First-principles data

Calculations on ordered Hf0.5Zr0.5Si0.5Ge0.5O4 in I-4, #82 (superlattice with 1/1 periodicity) with PBEsol yield an average volume per atom of 10.0 Å^3/atom.

With PBEsol, we obtain for ordered Ba0.5Sr0.5Al4 in P4/mmm, #123 (superlattice with 1/1 periodicity) a ρ_calc of 3.267 g cm⁻³, a nearest-neighbor distance averaged over all atoms of 2.811 Å, a lattice constant a of 4.466 Å, a length of lattice vector c of 11.23 Å, an avg. distance from Ba to its 16 NNs of 3.518 Å and an avg. distance from Sr to its 16 NNs of 3.492 Å.

Calculations on ordered PbSnSTe0.5Se0.5 in Pm, #6 (superlattice with 1/1 periodicity) with mBJ yield a directionally averaged hole effective mass (harmonic mean) of 0.155 m_e.

With r²SCAN+D3(BJ)-ATM, we obtain for ScYInGaN4 in R-3m (2 + 2 superlattice) (remark: doubtful: it includes the strain energy of another functional's geometry) a formation enthalpy of -1.05 eV/atom.

Calculations on CsCuS2 in Cmcm, #63 with r²SCAN+D3(BJ) (remark: doubtful: it includes the strain energy of another functional's geometry) yield a formation enthalpy of -0.72 eV/atom.

With PBE, we obtain for TiWCo4 in F-43m a net spin moment of 0.27 μ_B/atom.

Measurements on LiNbO3 (R3c) find a band gap of 4.2 eV (trigonal, single crystal). With HSE06, we obtain for ferroelectric LiNbO3 in R3c a calculated Eg of 4.90 eV.

Calculations on PdAuCu2Sn4 in Pmm2 (2 + 2 superlattice) with PBE yield a formation enthalpy of -0.17 eV/atom.

Experimentally, AgAlTe2 (I-42d) has a volume of 29.31 Å³/atom (diffraction). Calculations on chalcopyrite AgAlTe2 with r2SCAN yield an average volume per atom of 30.7 Å^3/atom.

Calculations on a sheet of GaS (two layers, turned 180°, S over a hollow) with PBE+D3(BJ) yield a CBM depth below vacuum of 3.88 eV.

With PET-MAD-S 1.6+D3(BJ) (machine-learned potential), we obtain for a sheet of Zn2PI (two layers, parallel, I over I) a binding energy per unit area between the two layers of 0.313 J/m2.

With PBEsol, we obtain for ordered Ga0.5Al0.5Sb in Cm, #8 a directionally averaged hole effective mass (harmonic mean) of 0.101 m_e.